Simulation summary

| Compound | Symmetry | Case | Method | Remark | Result | lab value |
|---|---|---|---|---|---|---|
| AlGaO3 | R-3 | -3% equibiaxial strain in (0001) | PBEsol | - | strain normal to the (0001) plane 1.960 % | - |
| TaSnSe4 | P2/m | - | PBE+D3(BJ) | - | density 7.037 g/cm³; mean distance to the nearest neighbour 2.620 Å; lattice constant a 5.899 Å; lattice constant b 3.634 Å; lattice constant c 6.778 Å; β of the conventional cell 91.26 ° | - |
| SnSi2O6 | C2 | - | PBE | - | theoretical band gap 3.46 eV | - |
| Ga7PAs6 | R3m | -1.2% equibiaxial strain in (0001) | PET-MAD-S 1.6 (machine-learned potential) | - | energy relative to the unstrained cell 3.243 meV/atom; mean in-plane stress, positive in tension -1.935 GPa | - |
| Cs5RbI6 | P-3m1 | - | SevenNet-0 (machine-learned potential) | - | elastic constant C44 6.88 GPa | - |
| rock-salt HgTe | Fm-3m | initial space group R-3m | PBEsol | - | volume 27.1 Å³/atom | HgTe (F-43m): volume 33.85 Å³/atom (diffraction) |
| HfZrO4 | P2_1/m | at the lattice parameters of HfTiO4 | PBEsol | - | mean distance to the nearest neighbour 1.964 Å; mean distance from the Zr site to its 5 nearest neighbours 2.021 Å | - |
| W3MoSe8 | Imm2 | -2.25% biaxial strain in (010), no Poisson relaxation | GFN1-xTB (tight binding) | doubtful | electron effective mass 0.53 m_e | - |
| LaCuOS | P4/nmm | +2% equibiaxial strain in (001) | PBEsol | - | energy relative to the unstrained cell 6.306 meV/atom; mean in-plane stress, positive in tension 3.110 GPa | - |
| RuIrCuAl | P4mm | - | SevenNet-l3i5 (machine-learned potential) | - | bulk modulus 212 GPa | - |
| InAlO3 | Cm | +1.6% biaxial strain in (010), no Poisson relaxation | HSE06@PBE | - | theoretical smallest direct gap 3.540 eV | - |
| SC16 GaAs | Pa-3 | - | PBE+D3(BJ) | - | volume 21.0 Å³/atom | GaAs (F-43m): volume 22.59 Å³/atom (diffraction) |
| HfZr2SiO8 | Pm | - | PBEsol | - | formation energy -3.19 eV/atom | - |
| Sr2ZrTiO6 | Amm2 | started as Amm2 | r²SCAN | doubtful | hole mass (harmonic mean over directions) 1.357 m_e | - |
| SnWO5 | I4mm | - | PBEsol | - | electron effective mass 0.87 m_e | - |
| CrBr2 | C2/m | at 3 GPa | rVV10 | not the ground state | bulk modulus 40 GPa | - |